## Mg7PdPb4 [P-43m]
r²SCAN results
density ρ: 5.90 g/cm³
formation energy with respect to competing phases: 136 meV per atom
cohesive energy per atom: 2.39 eV per atom
D(EF): 0.38 per eV per atom

## TaCoNi [Imma, No. 74]
r²SCAN results
V/N: 12.6 Å^3/atom

## KCoO2 [P41212, No. 92]
r2SCAN+U results
maximum local magnetic moment: 2.73 μB
volume magnetization μ0M: 0.00 T
energetic preference for ferromagnetism over the lowest-lying alternative ordering: -254 meV per magnetic atom

## NiPd [P4/nmm, No. 129]
r²SCAN results
density ρ: 10.67 g/cm³
formation energy with respect to competing phases: 21 meV per atom
cohesive energy per atom: 4.37 eV per atom
D(EF): 0.73 per eV per atom

## CaLu2O2F4 [P-3m1]
an estimate of Eu²⁺'s light (r2SCAN+U ΔSCF and a learned potential's force constants, scaled to measurement) results
estimated Eem(Eu²⁺, 5d → 4f): 2.80 eV

## CsKAg3Te4 [I4/mmm, No. 139], treated as non-magnetic
r2SCAN+rVV10 results
formation energy from the elements: -0.52 eV per atom

## Ti3Se4 [P63/m, No. 176]
r²SCAN results
density ρ: 5.03 g/cm³
formation energy with respect to competing phases: -30 meV per atom
cohesive energy per atom: 4.82 eV per atom
D(EF): 0.30 per eV per atom

## Na2MgCl4 [Pbam, No. 55]
r²SCAN results
magnetization M: 0.00 μ_B/atom

## TlAuBr3 [C2/m, No. 12]
r2SCAN+rVV10 results
rigidity modulus: 7 GPa
Young's modulus E: 18 GPa

## KCuSe [P63/mmc]
r2SCAN+rVV10 results
remark: the crystal is unstable
energy cost of selenium loss to the elemental solid: 0.92 eV per Se atom

## K4AuTlSn3 [Cc, No. 9]
GGA-PBE results
magnetization M: 0.00 μ_B/atom

## FeAsO4 [P3121, No. 152]
GGA-PBE results
magnetization M: 0.00 μ_B/atom

## KCd(NO2)3 [R3]
r²SCAN results
magnetization M: 0.00 μ_B/atom

## Cs2Cd3Nb2S9 [P1]
r²SCAN results
density ρ: 3.47 g/cm³
formation energy with respect to competing phases: 66 meV per atom

## BiOF [Pnma]
r2SCAN+rVV10 results
V/N: 14.2 Å^3/atom
measured: BiOF (P4/nmm): volume 14.57 Å³/atom (diffraction)

## Rb4LiCl5 [P2/m, No. 10]
r2SCAN+rVV10 results
magnetization M: 0.00 μ_B/atom

## Gd6Mg2Zn [I4/mmm, No. 139]
GGA-PBE results
formation energy from the elements: -0.11 eV per atom

## NaCaBi [F-43m, No. 216]
HSE results
V/N: 35.1 Å^3/atom

## MgTiN2 [R-3m]
rev-vdW-DF2 results
formation energy from the elements: -1.50 eV per atom

## beta-Yb2Si2O7
r²SCAN results
formation energy from the elements: -3.30 eV per atom

## NaP [P212121, No. 19]
r2SCAN+rVV10 results
V/N: 20.9 Å^3/atom
measured: volume 21.60 Å³/atom (diffraction)

## Mn2GeSe4 [Pnma, No. 62]
r²SCAN results
computed E_gap: 0.60 eV

## Al3BC [R3m, No. 160]
r²SCAN results
bulk modulus B0: 150 GPa

## Mn5CuAu3 [Amm2, No. 38]
r²SCAN results
computed E_gap: 0.00 eV